ZnHgSeTe (Pmm2), -0.5% biaxial strain in the (100) plane / SevenNet-0 (machine-learned potential) / lowest ω_opt(Γ) (< 0 if imaginary): 34.29 1/cm
MgAl₃ (Cmmm), -1.5% biaxial strain in the (001) plane / DFT-r2SCAN / density of states N(E) averaged over approximately EF ± 0.2 eV: 0.346 states/eV per atom / mean biaxial stress (tension positive): -2.440 GPa
InGa2Al3P6 (Cm), +0.8% uniaxial strain along [001] / SevenNet-l3i5 (machine-learned potential) / E_strain: 0.305 meV atom⁻¹ / uniaxial stress (+ tensile, − compressive): 0.569 GPa
TeBr2 (P42/mnm), at 4 GPa / r²SCAN+D3(BJ) / me*: 0.23 m_e
Li₂CoGeO₄ (P2/m) / DFT (LDA) / density of states N(E) averaged over approximately EF ± 0.2 eV: 0.450 states/eV per atom / spin polarization near EF: -74.84 % / highest spin magnetic moment among all atomic sites: 2.493 Bohr magnetons
Mo₃Nb₃Al₂C₄ (P3̄m1) / PET-MAD-S 1.6 (machine-learned potential) / mean atomic volume: 13.0 A^3/atom
HfZrCN (Pm) / DFT-PBEsol / a-axis lattice constant: 5.610 angstrom / unit-cell edge length b: 3.244 angstrom / lattice constant c: 10.75 angstrom / crystal density: 10.19 g/cm^3 / average nearest-neighbor distance ⟨dNN⟩: 2.271 angstrom / ∠(a, c) of the conventional cell: 99.99 degrees
LaFeAl2O6 (I-42m) / DFT-PBEsol (remark: not the ground state) / crystal density: 5.736 g/cm^3 / average nearest-neighbor distance ⟨dNN⟩: 1.961 angstrom / a-axis lattice constant: 5.206 angstrom / lattice constant c: 7.364 angstrom / ⟨dNN⟩ (Fe site, 4-fold coordination): 2.088 angstrom
TaNbCo4 (P-6m2), +2.4% biaxial strain in the (0001) plane / DFT-PBEsol / a-axis lattice constant: 4.821 angstrom / lattice constant c: 7.504 angstrom / crystal density: 11.21 g/cm^3 / average nearest-neighbor distance ⟨dNN⟩: 2.471 angstrom / longest Ta–neighbour distance in the first coordination sphere: 2.936 angstrom / ε⊥ (normal to the (0001) plane): -1.741 %
indium antimonide-I, at 2 GPa / PET-OMat-S+D3(BJ) (machine-learned potential) (remark: without LO-TO splitting) / highest Γ-point phonon frequency: 182 1/cm [measured: InSb (zinc blende, F-43m) at ambient pressure: highest zone-centre phonon = 180 cm⁻¹ (Raman spectroscopy)]
Ga₃PAs₂ (P3m1) / DFT-PBE / mean atomic volume: 22.8 A^3/atom
InB₂N₃ (P6̄m2) / DFT (LDA) (remark: doubtful: it includes the strain energy of another functional's geometry) / ΔEf: 0.83 eV atom⁻¹
PbV3O8 (Cmmm) / MACE-MPA-0 (machine-learned potential) / bulk modulus B: 190 GPa
Cu2CoSnS4 (I-42m) / DFT-r2SCAN / calculated bandgap: 0.00 eV
fluorite calcium fluoride / HSEsol / calculated bandgap: 9.37 eV [measured: band gap = 12.0 eV (fluorite)]
In₂PAs (P3m1) / DFT-PBEsol (remark: doubtful) / C13: 30.86 GPa / C33: 104.2 GPa / C44: 23.77 GPa
HfSnTe₂Se₂ (C2) / DFT-r2SCAN / ΔEf: -0.57 eV atom⁻¹
Mg₂SnSiN₄ (I4̄) / rev-vdW-DF2 / me*: 0.26 m_e
gallium arsenide (GaAs) (P6₃/mmc) / DFT-PBE / a-axis lattice constant: 3.761 angstrom / lattice constant c: 6.467 angstrom / crystal density: 6.065 g/cm^3 / average nearest-neighbor distance ⟨dNN⟩: 2.707 angstrom / shortest Ga nearest-neighbor distance: 2.707 angstrom [measured: GaAs (zincblende, F-43m): density = 5.32 g/cm³ (300 K)]
TaWSSe3 (P3m1), -4.5% uniaxial strain along [11-20] / PBE+D3(BJ) / a-axis lattice constant: 3.309 angstrom / lattice constant c: 12.63 angstrom / crystal density: 9.051 g/cm^3 / average nearest-neighbor distance ⟨dNN⟩: 2.504 angstrom / shortest Ta–neighbor distance in the first coordination shell: 2.558 angstrom / longest Ta–neighbour distance in the first coordination sphere: 2.588 angstrom
Ga3AsSb2 (P3m1), +2% biaxial strain in the (0001) plane / DFT-r2SCAN / ε⊥ (normal to the (0001) plane): -0.877 %
GdOs₃Pb₂ (P6/mmm), at 3 GPa / DFT-PBEsol / mean atomic volume: 19.8 A^3/atom
NiAs-type nickel(II) telluride, -0.5% biaxial strain in the (0001) plane / PW91 / mean atomic volume: 18.8 A^3/atom [measured: unstrained NiTe (P63/mmc): volume = 18.45 Å³/atom (diffraction)]
BaCaSn2O6 (P4/mmm) / PW91 (remark: doubtful: it includes the strain energy of another functional's geometry) / ΔEf: -2.20 eV atom⁻¹
tungsten disulfide (WS₂) (P6₃/mmc), +1.2% biaxial strain in the (0001) plane / PET-OMat-S+D3(BJ) (machine-learned potential) (remark: without LO-TO splitting) / highest Γ-point phonon frequency: 432 1/cm [measured: WS2 (P63/mmc): highest zone-centre phonon = 438 cm⁻¹ (at 300 K, by infrared reflectance, on a pressed pellet)]
HfGe₃O₈ (Immm) / DFT-r2SCAN / hole conductivity effective mass (directional harmonic mean): 1.588 m_e
GaS, sheet, +1.6% uniaxial strain along a shortest lattice vector / PW91 / calculated bandgap: 2.03 eV
PtPdBr₈ (Imm2) / PET-MAD-S 1.6 (machine-learned potential) / polycrystalline shear modulus in the Voigt-Reuss-Hill approximation: 7.25 GPa / VRH-averaged elastic modulus E: 19.95 GPa / Poisson's ratio from the Hill-averaged bulk and shear moduli: 0.377 / speed of sound (longitudinal, polycrystalline): 2.540 km s⁻¹ / S-wave velocity of the polycrystalline material: 1.129 km s⁻¹ / θD from elastic constants: 125.7 K
SbBr4 (Imma), on the lattice of SbI4 / PBE+D3(BJ) / average nearest-neighbor distance ⟨dNN⟩: 2.701 angstrom / ⟨dNN⟩ (Br site, 2-fold coordination): 3.036 angstrom
Nb₄C₂PS (P6̄m2), +2.4% biaxial strain in the (0001) plane / SCAN / density of states N(E) averaged over approximately EF ± 0.2 eV: 0.352 states/eV per atom
manganese sulfide (MnS) (I4̄m2) / PET-OMat-S (machine-learned potential) (remark: doubtful) / mean atomic volume: 22.6 A^3/atom [measured: MnS (F-43m): volume = 21.95 Å³/atom (diffraction)]
zinc-blende cadmium telluride (F4̄3m) / DFT (LDA) / calculated bandgap: 0.72 eV [measured: band gap = 1.5 eV (sphalerite, at Γ)]